formula; space group; case; functional; remark; result; measured
CuHg2GaTe4; Cm; -; HISS; -; "theoretical smallest direct gap 0.523 eV; hole mass (harmonic mean over directions) 0.176 m_e"; -
CdMg4S4Se; R3m; -; vdW-DF3-opt2; doubtful: it includes the strain energy of another functional's geometry; energy of formation -1.35 eV/atom; -
o-hafnium dioxide; Pca2_1; ε_[100] = -0.5%, uniaxial; PBEsol; -; theoretical band gap 4.34 eV; unstrained HfO2 (phase not stated): band gap 5.8 eV
BaIr3B2; P6/mmm; -; LDA; -; lowest optical phonon at the zone centre (negative if imaginary) 88.30 cm⁻¹; -
Ba2Tl2O5; Ima2; -; r2SCAN+SOC; -; volume 18.2 Å³/atom; Ba2Tl2O5 (Pnma): volume 18.17 Å³/atom (diffraction)
Ga2AlSb3; P31m; -; PET-OMat-S (machine-learned potential); -; energy of formation -0.14 eV/atom; -
ordered Cd0.2Zn0.8O; R3m; (0001) biaxial strain, ε = +3%; PBEsol; -; theoretical smallest direct gap 0.188 eV; -
YZr4O9; P1; at 7.5 GPa; HSE06; -; theoretical band gap 0.00 eV; -
Y2CuZnAs2O2; P-4m2; (110) biaxial strain, ε = +1.6%; vdW-DF3-opt2; -; density of states within about 0.2 eV of the Fermi level 0.184 states/eV per atom; -
Sc2MgZn; P4/mmm; -; HSE06; doubtful; mean Fermi velocity 3.449 10⁵ m/s; -
Sc3SbTe2; Immm; -; PET-OMAD-S (machine-learned potential); without LO-TO splitting; top optical phonon 234 cm-1; -
La4SnSe3; I4/mmm; ε_[100] = +0.8%, uniaxial; MACE-MPA-0 (machine-learned potential); -; "energy relative to the unstrained cell 0.805 meV/atom; uniaxial stress, positive in tension 1.054 GPa"; -
Ga5AlSb6; P3m1; -; PBEsol; -; volume 28.6 Å³/atom; -
NbVC; P4/nmm; -; PBEsol; -; "elastic constant C33 438.4 GPa; elastic constant C44 134.9 GPa; Drude plasma energy (mean over directions) 5.076 eV; Drude plasma energy (in the basal plane) 5.484 eV; Drude plasma energy (along c) 4.139 eV; resistivity times mean free path, ρλ (mean over directions) 10.87 10⁻¹⁶ Ω m²"; -
4Hb-tantalum(IV) sulfide; -; (11-20) biaxial strain, ε = -2.25%; MS-B86bl; -; density of states within about 0.4 eV of the Fermi level 0.496 states/eV per atom; -
NaBiSeTe; R3m; -; PBEsol; -; "shear modulus (Hill average) 18.96 GPa; Young's modulus (Hill average) 47.80 GPa; elastic constant C11 68.53 GPa; elastic constant C12 20.72 GPa; elastic constant C13 21.14 GPa"; -
MgZn2S2Te; Imm2; uniaxially strained by -2.4% along [100], zero transverse strain; HSE06; -; theoretical band gap 1.98 eV; -
GaAl2Sb3; Imm2; -; PET-OMAD-S (machine-learned potential); -; "shear modulus (Hill average) 28.25 GPa; Young's modulus (Hill average) 70.76 GPa; Poisson's ratio (Hill average) 0.253; Vickers hardness (empirical estimate) 4.265 GPa; longitudinal speed of sound in a polycrystal 4.271 km/s; transverse speed of sound in a polycrystal 2.458 km/s"; -
Cu2HgZrSe2Te2; Fmm2; (100) biaxial strain, ε = +1%; r2SCAN; without LO-TO splitting; top optical phonon 251 cm-1; -
SnB2TiS6; R-3; -; PBEsol; -; volume 19.5 Å³/atom; -
ordered CdS0.75Te0.25; P-4m2; -; r2SCAN; -; "lowest optical phonon at the zone centre (negative if imaginary) 33.61 cm⁻¹; mean lattice thermal conductivity at 300 K 4.821 W/(m K); lattice thermal conductivity across the c axis at 300 K 5.517 W/(m K); mean lattice thermal conductivity at 300 K with a single isotope of each element 4.930 W/(m K)"; -
K2FeGeTe4; I-42m; -; M06-SX; -; volume 32.8 Å³/atom; -
TiTaO4; I41md; -; BEEF-vdW; -; "density of states within about 0.4 eV of the Fermi level 0.440 states/eV per atom; spin polarisation near the Fermi level 74.25 %; largest spin moment on one atom 0.733 μB"; -
ilmenite-type ZnTiO3; R-3; -; BLYP; -; energy of formation -2.61 eV/atom; formation enthalpy -309.1 kcal/mol (298 K)
ZnIn6SiN8; P-42m; -; PET-MAD-S 1.6 (machine-learned potential); -; "lowest optical phonon at the zone centre (negative if imaginary) 91.33 cm⁻¹; mean lattice thermal conductivity at 300 K 33.28 W/(m K); lattice thermal conductivity across the c axis at 300 K 33.58 W/(m K); lattice thermal conductivity along the c axis at 300 K 32.69 W/(m K); mean lattice thermal conductivity at 300 K with a single isotope of each element 33.76 W/(m K)"; -
CrB-type yttrium monosilicide; -; (100) biaxial strain, ε = +1.5%; r2SCAN; -; lowest optical phonon at the zone centre (negative if imaginary) 150.4 cm⁻¹; -
Ta2NbVS8; Pmm2; -; rVV10; -; net moment 0.15 μB/atom; -
BaAu2Sn; R-3m; -; rev-vdW-DF2; -; energy of formation -0.53 eV/atom; -
BeHgS2; Cm; -; MACE-MPA-0 (machine-learned potential); -; volume 19.6 Å³/atom; -
Al3BP3Sb; P3m1; -; PET-OMat-S (machine-learned potential); -; volume 20.3 Å³/atom; -
CuAu-ordered copper gallium selenide; -; -; MS2; doubtful: the gap is so narrow that the bands may be crossed or inverted; theoretical band gap 0.11 eV; CuGaSe2 (chalcopyrite, I-42d): band gap 1.68 eV (300 K)
Co2LiSn; Fm-3m; same cell size and shape as Co2FeSn; PBEsol; -; theoretical band gap 0.00 eV; -